Cd2TiSnO6 (space group R3) was studied in SevenNet-l3i5 (machine-learned potential), where its enthalpy of formation equals -1.82 eV atom⁻¹.
Zn3Si2GeN6 (space group No. 12) was studied in DFT-PBEsol, where its relative permittivity ε_r (electronic contribution, averaged over directions) equals 7.306 and its orientationally averaged refractive index in the long-wavelength limit equals 2.703.
Si4C3Ge (space group No. 38) was studied in DFT-PBEsol, where its density of states N(E) averaged over approximately E_F ± 0.4 eV equals 0.114 states/eV per atom.
The (10-10) face of PdAu (space group No. 166) (5.7 Å thin film) was studied in DFT-PBEsol, where its average nearest-neighbor distance equals 2.726 angstrom, its extent of the slab's atomic coordinates along the surface normal equals 4.851 angstrom and its minimum atomic pair distance r_min equals 2.668 angstrom.
Within DFT-r2SCAN, the (110) surface of CuSe (space group F-43m) (5.7 Å film) is found to have a WF of 5.82 eV.
The (10-10) surface of 4H-SiC (space group P63mc) (5.4 Å film, hydrogen-capped) was studied in MACE-MPA-0 (machine-learned potential), where its surface energy referenced to the bulk and molecular H2 equals -0.429 J/m².
Mg4OF6 (space group No. 137) was studied in DFT-PBE, where its calculated energy band gap equals 5.46 eV.
Neutral antisite S on the Se sublattice in Cd3SSeTe (space group No. 44) (30-atom supercell) was studied in HSE06@PBE (remark: doubtful), where its calculated largest eigenvalue gap in the neighborhood of the Fermi level equals 1.220 eV.
Measurements on bulk LiAsSe2 (Cc) find a band gap of 1.11 eV (powder). The (110) face of LiAsSe2 (space group No. 12) (16.3 Å thin film) was studied in optB86b-vdW, where its calculated direct gap E_g,dir equals 0.281 eV.
Within DFT-PBEsol, the (0001) face of D019 Mg3Sn (10.4 Å thin film) (remark: doubtful) is found to have a density of states N(E) averaged over approximately E_F ± 0.2 eV of 0.366 states/eV per atom.
Within rSCAN, MgCdCaO3 (space group C2/m) is found to have a calculated energy band gap of 2.17 eV.
A neutral vacant Mo site (site 1 of 2) in TaMoN2 (space group No. 156) (32-atom supercell) was studied in DFT-PBE, where its density of states N(E) averaged over approximately E_F ± 0.4 eV equals 0.346 states/eV per atom.
Within DFT-PBEsol, PbSnTeSe (space group No. 123) is found to have a PbSnTe2–PbSnSe2 mixing energy (P4/mmm endmembers as reference) of 46.13 meV atom⁻¹.
The (100) face of Ga4AlP4As (space group No. 44) (3.9 Å thin film) was studied in DFT-PBEsol, where its EA equals 3.80 eV.
Measurements on LaSO (Cmce) find an optical gap of 2.56 eV (the onset of absorption within the sulphur pairs, at an unstated temperature, by diffuse reflectance, on a powder). Within DFT-PBE, the (110) face of LaSO (space group No. 64) (10.9 Å thin film) is found to have a calculated energy band gap of 1.80 eV.
Mn substituting for Co in Co (space group Fm-3m) (1 in 27) was studied in DFT-PBEsol, where its density of states N(E) averaged over approximately E_F ± 0.4 eV equals 1.169 states/eV per atom, its spin polarisation near the Fermi level equals -52.36 %, its M_tot per cell equals 45.48 Bohr magnetons and its largest local magnetic moment (spin contribution) equals 2.699 Bohr magnetons.
Within DFT-PBEsol, substitutional Ni on the Cu site in CuGaI4 (space group No. 82) (1/5 substitution) is found to have a calculated largest eigenvalue gap in the neighborhood of the Fermi level of 0.863 eV and a calculated E_gap (HOMO-LUMO) of 0.081 eV.
Within mBJ, Sb substituting for Ge (site 2 of 2) in Ge3SiO8 (space group C2) (1 in 6) is found to have a M_tot per cell of 1 Bohr magnetons and a largest local magnetic moment (spin contribution) of 0.260 Bohr magnetons.
The (001) face of CaC2 (space group No. 139) (6.3 Å thin film) was studied in DFT (LDA), where its calculated energy band gap equals 2.00 eV.
Experimentally, bulk GaN (β, F-43m) has a band gap of 3.23 eV (300 K, direct). The (110) surface of zinc-blende GaN (space group F-43m) (8.0 Å film) was studied in PBE0@PBE, where its calculated direct gap E_g,dir equals 3.333 eV.
When bulk SnSe2 (CdI2 type, P-3m1) is measured, the smallest direct gap is 1.62 eV (single crystal, 300 K, forbidden direct transitions, optical absorption edge). Within HSE06@PBE, a sheet of 1T-SnSe2 (space group P-3m1) (1 layer) is found to have a calculated direct gap E_g,dir of 1.811 eV.
Within HSE06@PBE, a sheet of ZrSn3S8 (space group No. 10) (thickness 1 layer) is found to have an EA of 5.45 eV.
The (110) face of TiTaC2 (space group No. 123) (4.4 Å thin film) was studied in DFT-PBEsol (remark: doubtful), where its WF equals 3.57 eV.
Within DFT-PBEsol, Zr at a substitutional site in Li (space group No. 229) (1/54 substitution) is found to have a density of states N(E) averaged over approximately E_F ± 0.4 eV of 0.537 states/eV per atom.